Relaxed structures from a DFT study of 2H-WSe2 (P63/mmc) with Ti on 4.17% of the W sites (6.7×10²⁰ cm⁻³); bulk layered crystal, periodic array of neutral dopants, at the undoped r2SCAN+rVV10 lattice

They can include metastable forms, forms that only their symmetry keeps from distorting, and reference structures, such as a clean host or a free molecule. Many lattices were held, and may come from another functional.

A doped cell (48 Se, 1 Ti and 23 W atoms, net moment 0.1 μB), relaxed in r2SCAN+rVV10 on the undoped crystal's lattice:
72
Lattice="-9.9001 -5.7158 0 -9.9001 5.7158 0 0 0 -13.1509" pbc="T T T"
Se -8.266 -4.772 -11.527
Se -11.55 -4.737 -11.508
Se -13.199 -1.882 -11.535
Se -9.902 -1.882 -11.535
Se -6.619 -1.918 -11.535
Se -3.323 -1.918 -11.508
Se -14.871 0.942 -11.535
Se -8.229 0.942 -11.535
Se -4.935 0.944 -11.527
Se -11.55 0.971 -11.527
Se -9.877 3.797 -11.508
Se -6.581 3.798 -11.535
W -13.205 -3.771 -9.863
W -9.895 -3.771 -9.863
W -6.619 -3.821 -9.863
W -18.113 -0.968 -9.863
W -14.85 -0.953 -9.863
W -8.25 -0.953 -9.863
W -4.987 -0.968 -9.863
Ti -1.65 -0.953 -9.863
W -11.55 -0.931 -9.863
W -13.232 1.881 -9.863
W -9.868 1.881 -9.863
W -6.581 1.894 -9.863
Se -8.266 -4.772 -8.199
Se -11.55 -4.737 -8.219
Se -13.199 -1.882 -8.191
Se -9.902 -1.882 -8.191
Se -6.619 -1.918 -8.191
Se -3.323 -1.918 -8.219
Se -14.871 0.942 -8.191
Se -8.229 0.942 -8.191
Se -4.935 0.944 -8.199
Se -11.55 0.971 -8.199
Se -9.877 3.797 -8.219
Se -6.581 3.798 -8.191
Se -9.901 -3.811 -4.957
Se -6.601 -3.811 -4.956
Se -14.85 -0.953 -4.956
Se -11.55 -0.952 -4.956
Se -8.25 -0.953 -4.956
Se -4.949 -0.953 -4.957
Se -1.65 -0.953 -4.958
Se -13.2 1.906 -4.957
Se -9.9 1.906 -4.957
Se -6.6 1.905 -4.956
Se -3.299 1.905 -4.957
Se -8.251 4.762 -4.957
W -8.251 -4.764 -3.288
W -13.2 -1.906 -3.288
W -9.9 -1.906 -3.288
W -6.599 -1.905 -3.288
W -3.3 -1.905 -3.288
W -14.85 0.953 -3.288
W -11.55 0.954 -3.288
W -8.251 0.953 -3.288
W -4.949 0.952 -3.288
W -1.65 0.952 -3.288
W -9.9 3.811 -3.288
W -6.601 3.811 -3.288
Se -9.901 -3.811 -1.618
Se -6.601 -3.811 -1.62
Se -14.85 -0.953 -1.62
Se -11.55 -0.952 -1.62
Se -8.25 -0.953 -1.62
Se -4.949 -0.953 -1.618
Se -1.65 -0.953 -1.618
Se -13.2 1.906 -1.618
Se -9.9 1.906 -1.618
Se -6.6 1.905 -1.62
Se -3.299 1.905 -1.618
Se -8.251 4.762 -1.618
